| Formula | Space group | System | Functional | Remark | Result | expt. |
|---|---|---|---|---|---|---|
| KLaIn2I6 | R3 | - | DFT-r2SCAN | - | directionally averaged hole effective mass (harmonic mean) 0.891 m_e | - |
| HfZr2In9 | No. 69 | - | DFT-r2SCAN | - | formation energy from the elements -0.28 eV atom⁻¹ | - |
| CaCo2GeP | No. 107 | - | DFT-HSE06 | - | DOS near EF (about ±0.2 eV) 0.220 states/eV per atom | - |
| Hg2Zn5S4Se3 | No. 160 | - | DFT-PBEsol | - | minimum optical phonon frequency ω_min at the Γ point (imaginary modes negative) 19.67 cm^-1 | - |
| CGe2 | No. 141 | - | vdW-DF-C09 | - | calculated band gap Eg 0.00 eV | - |
| Bi3SbS4O4 | No. 38 | - | MACE-MPA-0 (machine-learned potential) | doubtful: the cell and its end members may not have kept one structure | ΔE_mix vs. I4/mmm BiSO and I4/mmm SbSO -10.68 meV atom⁻¹ | - |
| Zn4Hg2Se4TeS | No. 8 | - | DFT-r2SCAN | - | atomic volume 25.2 Å3/atom | - |
| K2HSI | No. 11 | - | DFT-r2SCAN | - | CBM effective mass 0.37 m_e | - |
| CuC2NH2Br | No. 2 | - | PET-MAD-S 1.6+D3(BJ) (machine-learned potential) | - | atomic volume 13.3 Å3/atom | volume = 13.89 Å³/atom (120 K, diffraction) |
| Mg2CdHg4S7 | No. 160 | +1.5% (0001) biaxial strain | DSH | - | calculated direct band gap 1.395 eV | - |
| NbSiC | P4/nmm | - | PET-MAD-S 1.6 (machine-learned potential) | - | incompressibility 198 GPa | - |
| Sn6SiC | No. 156 | - | optB88-vdW | - | incompressibility 42 GPa | - |
| ScInAlN3 | P3m1 | - | DFT-r2SCAN | - | minimum optical phonon frequency ω_min at the Γ point (imaginary modes negative) 136.1 cm^-1; average κL at room temperature 8.892 W/m-K; phonon thermal conductivity perpendicular to the c-axis at room temperature 9.286 W/m-K; lattice thermal conductivity parallel to c (300 K) 8.104 W/m-K; Tr(κL)/3 at room temperature with zero isotopic mass variance 8.897 W/m-K | - |
| Ga2Al2N3As | P3m1 | at 5 GPa | DFT-r2SCAN | - | minimum optical phonon frequency ω_min at the Γ point (imaginary modes negative) 49.74 cm^-1 | - |
| SrPt3Si2 | No. 191 | - | optB88-vdW | doubtful | DOS near EF (about ±0.2 eV) 0.495 states/eV per atom | - |
| WRu2Ni | No. 123 | [001] axis strained uniaxially by -2% | DFT-PBEsol | - | minimum optical phonon frequency ω_min at the Γ point (imaginary modes negative) 124.2 cm^-1 | - |
| TaNbCuAl3 | R3m | +2% uniaxial strain along [1-100] | DFT-r2SCAN | - | minimum optical phonon frequency ω_min at the Γ point (imaginary modes negative) 119.9 cm^-1 | - |
| Nb2Ru | No. 164 | - | DFT-PBEsol | - | minimum optical phonon frequency ω_min at the Γ point (imaginary modes negative) 168.2 cm^-1 | - |
| Lu2S2Se | No. 71 | - | DFT-PBEsol | - | directionally averaged hole effective mass (harmonic mean) 0.346 m_e; G_Hill 31.80 GPa; Hill Young's modulus EH 80.10 GPa; ν (Hill average) 0.260; longitudinal wave velocity of the polycrystalline aggregate 3.853 km s⁻¹ | - |
| ordered Mg0.5Zn0.5O | No. 65 | -0.5% (001) biaxial strain | PBEsol+D3(BJ)+U | - | E_strain 0.319 meV atom⁻¹; mean biaxial stress (tension positive) -0.599 GPa | - |
| MnWV4 | No. 216 | - | DFT-HSE06 | - | formation energy from the elements 0.12 eV atom⁻¹ | - |
| LuCoIrGe2 | No. 119 | - | DFT-r2SCAN | - | elastic constant C33 271.4 GPa; elastic constant C44 77.05 GPa; ν (Hill average) 0.291; longitudinal wave velocity of the polycrystalline aggregate 4.726 km s⁻¹; transverse wave speed cT in a polycrystalline solid 2.564 km s⁻¹; ΘD (elastic) 336.6 K | - |
| thallium bismuth telluride | No. 160 | - | BEEF-vdW | without LO-TO splitting | highest optical phonon frequency at Γ 111 cm^-1 | - |
| Ti2WIn | No. 123 | - | HSE03+SOC | - | minimum optical phonon frequency ω_min at the Γ point (imaginary modes negative) 121.5 cm^-1 | - |